Calculated properties

O1-nickel dioxide (No. 164) (biaxial ε∥ = -0.75%, (0001) plane) was studied in GW (G0W0@PBE), where its calculated direct band gap equals 1.813 eV.
Within PBE, hexagonal SnZnO2 (No. 187) is found to have a calculated band gap Eg of 0.00 eV.
monoclinic ordered Mg0.5Cd0.5ZnSiO4 (No. 5) (biaxial ε∥ = -1%, (010) plane) was studied in MACE-MPA-0 (machine-learned potential), where its strain energy per atom equals 0.713 meV atom⁻¹ and its mean in-plane stress (negative in compression) equals -0.929 GPa.
LuW6Sn6 (P6/mmm) was studied in r2SCAN (remark: doubtful: it includes the strain energy of another functional's geometry), where its ΔHf equals 0.20 eV per atom.
rhombohedral PbGeCSi (No. 160) was studied in r2SCAN (remark: doubtful: it includes the strain energy of another functional's geometry), where its ΔHf equals 0.30 eV per atom.
Within LDA, a freestanding sheet of Sn2VSe6 (+1.5% in-plane biaxial strain) is found to have an electron work function of 5.87 eV.
orthorhombic chromium niobate (No. 63) was studied in PET-OMat-S+D3(BJ) (machine-learned potential) (remark: not the ground state; without LO-TO splitting), where its maximum zone-center phonon frequency (no LO-TO splitting) equals 892 cm-1.
Within PET-OMAD-S+D3(BJ) (machine-learned potential), rhombohedral K2Li2AsBr (No. 160) (at a pressure of 2 GPa) is found to have a volume per atom of 27.4 Å³ per atom.
Within PBEsol, orthorhombic Ga2AlNP2 (No. 44) is found to have a volume per atom of 16.6 Å³ per atom.
Within PBEsol, simple cubic tin is found to have a volume per atom of 27.9 Å³ per atom. Measurements on Sn (I41/amd) find a volume of 27.05 Å³/atom (diffraction).
Ba2SnRuO6 (P4/mmm) was studied in PBEsol, where its net magnetic moment μ equals 0.21 μB per atom.
Ti2HfCN2 (P3m1) was studied in WC, where its mean density of states in a window of roughly ±0.2 eV centred on EF equals 0.371 states/eV per atom.